- tetragonal GaY2CaO (P4/mmm): GGA-PBEsol bulk modulus B0 81 GPa
- Hf2Mo2C3 (R-3m): r²SCAN+rVV10 enthalpy of formation -0.34 eV atom⁻¹
- rhombohedral Al10TiTa (R-3): LAK average DOS within approximately ±0.4 eV of the Fermi level 0.406 states/eV per atom
- monoclinic Ag3Au2Pd4 (C2/m): PET-OMat-S (machine-learned potential) (remark: without LO-TO splitting) top zone-centre optical mode 174 cm⁻¹
- hexagonal GaTlSeTe (P-6m2), biaxial ε∥ = -4.5%, (0001) plane: r²SCAN+D3(BJ) average in-plane normal stress (+ tensile, − compressive) -0.553 GPa
- IrCu6 (R-3m), -0.5% uniaxial strain along [0001]: GGA-PBEsol average volume per atom 11.8 Å3/atom
- AuBiS (P1): HSE average electron effective mass 0.33 mₑ
- tetragonal Ir2RuNb (P4/mmm): GGA-PBEsol bulk modulus B0 333 GPa
- tetragonal Cr3Ti2Sc (P4/mmm): PBEsol+DMFT (remark: not the ground state) highest long-lived on-site d-electron moment in the paramagnetic (PM) phase 2.287 μB, instantaneous d-shell moment (maximum over sites) 2.890 μB
- Pt3Si (C2/m): HSE average DOS within approximately ±0.2 eV of the Fermi level 0.137 states/eV per atom
- trigonal Sn2TaHf3 (P-3m1): PET-OMAD-S (machine-learned potential) bulk modulus B0 129 GPa
- rhombohedral Mg2Pb3S5 (R3m): r²SCAN+rVV10 calculated direct gap Eg,dir 1.913 eV
- orthorhombic IrWNb2O8 (Imm2): r²SCAN+SOC average DOS within approximately ±0.4 eV of the Fermi level 0.385 states/eV per atom
- trigonal Zn3STe2 (P3m1): MS1 (remark: doubtful: it includes the strain energy of another functional's geometry) enthalpy of formation -0.49 eV atom⁻¹
- cubic CoWTaTi (F-43m): r²SCAN average DOS within approximately ±0.2 eV of the Fermi level 0.420 states/eV per atom, Fermi velocity averaged over the Fermi surface 3.050 10⁵ m/s, G_Hill 100.4 GPa, modulus of elasticity (Hill average) 261.1 GPa, elastic tensor component C11 383.9 GPa, elastic tensor component C12 136.1 GPa
- L10 CuAu, biaxial ε∥ = -3%, (100) plane: r²SCAN+SOC calculated bandgap 0.00 eV
- orthorhombic Sn3Mg4 (Immm), strained +3.6% in shear between [100] and [010]: r²SCAN+SOC average DOS within approximately ±0.2 eV of the Fermi level 0.368 states/eV per atom
- monoclinic strontium orthogermanate (P21/c): rigid-ion Morse (force field) average volume per atom 15.5 Å3/atom
- monoclinic silicon(IV) oxide (P21), strained +1.5% in shear between [100] and [010]: r²SCAN+D3(BJ) hole effective mass (harmonic mean over directions) 2.581 mₑ, strain energy 0.310 meV/atom, tangential stress 0.410 GPa
- monoclinic In2LiS3I (Cm): PET-OMAD-S (machine-learned potential) (remark: without LO-TO splitting) top zone-centre optical mode 362 cm⁻¹
- orthorhombic PtSnS4 (Imma): HSE calculated bandgap 1.64 eV
- trigonal Ti2W2Se3Te5 (P3m1): rev-vdW-DF2 theoretical density 7.586 g/cm³, mean nearest-neighbour (NN) spacing 2.656 Å, length of lattice vector a 3.528 Å, cell parameter along the c axis 27.18 Å, Ti-site bond length averaged over the 6 nearest neighbours 2.669 Å
- rhombohedral BiSr2I (R-3m): r²SCAN average volume per atom 41.4 Å3/atom
- tetragonal NiPt2CoFe2 (P4mm): GGA-PBEsol average volume per atom 12.5 Å3/atom
- tetragonal Bi3S3O2 (I4/mmm): HSE06+D3 average volume per atom 20.4 Å3/atom [lab value: volume 20.31 Å³/atom (diffraction)]
- SiC2O4 (C2/c): rev-vdW-DF2 calculated direct gap Eg,dir 1.797 eV
- monoclinic Co3ZrGe4 (Pm): r²SCAN average volume per atom 14.5 Å3/atom
- tetragonal InPt4La2Si3 (P-4m2): TASK power reflection coefficient at 589 nm 48.62 %, refractive index at 589 nm 2.166, k (589 nm) 2.615, refractive index at 193 nm 2.023, k (193 nm) 1.777
- monoclinic K2Na4I5Cl (C2/m): GGA-PBEsol average volume per atom 34.2 Å3/atom
- hexagonal AuZr4C2As (P-6m2): PET-OMat-S (machine-learned potential) lowest zone-center optical phonon frequency (negative if imaginary) 73.41 cm⁻¹
- monoclinic Ge6Si5C3 (Cm), ε_[001] = +2%, uniaxial: AM05 average DOS within approximately ±0.4 eV of the Fermi level 0.085 states/eV per atom
- rhombohedral MnLiC2O6 (R-3): PBEsol+DMFT calculated bandgap 0.87 eV